Simulation summary

Compound, Symmetry, System, Method, Result, expt.
O6Pa2Sr, P-31m, -, r²SCAN, theoretical density 7.00 g/cm³; E_coh 7.20 eV per atom, -
BeGeN2, P-3m1, -, HSE06, theoretical direct band gap 3.92 eV, "BeGeN2 (Pmc21): band gap 4.9 eV (powder, diffuse reflectance)"
MnSn2F6, P42/m, -, r²SCAN+U, magnetic moment per atom 0.0 μB/atom, -
LiSiY, P-62m, spin polarization neglected, r²SCAN, theoretical energy gap 0.0 eV, -
B6Lu2Ni3, Cmmm, -, r²SCAN, V/N 10 Å³/atom, volume 10.29 Å³/atom (diffraction)
VPdP8, P-31c, -, r²SCAN, magnetic moment per atom 0.1 μB/atom, -
FeGeO3, Cc, -, r²SCAN+U, heat of formation -1.7 eV per atom, -
Ca4I5Sb, C2/m, -, r²SCAN+rVV10, V/N 38 Å³/atom, -
CaIn2Ni, Cmcm, -, r²SCAN, theoretical density 6.40 g/cm³; formation energy with respect to competing phases 2 meV atom⁻¹; E_coh 3.33 eV per atom; DOS at EF 0.46 per eV per atom, -
Ta2SiTe4, P21/c, -, r²SCAN, V/N 27 Å³/atom, -
CrPSr, P4/nmm, -, r²SCAN, heat of formation -0.8 eV per atom, -
CuOSeY, R-3m, -, r²SCAN+rVV10, heat of formation -2.2 eV per atom, -
NaHfI5, P-1, -, r²SCAN, theoretical energy gap 2.4 eV, -
Ba2O6PaSc, Fm-3m, -, r²SCAN, theoretical density 6.85 g/cm³; formation energy with respect to competing phases -57 meV atom⁻¹; E_coh 6.80 eV per atom, -
BiClO2Pd, P4mm, -, r²SCAN+rVV10, magnetic moment per atom 0.0 μB/atom, -
AgLaOS, P4/nmm, -, HSE06, theoretical direct band gap 2.36 eV; theoretical density 6.50 g/cm³, "density 6.3 g/cm³ (directly measured, not from X-ray cell, measured density)"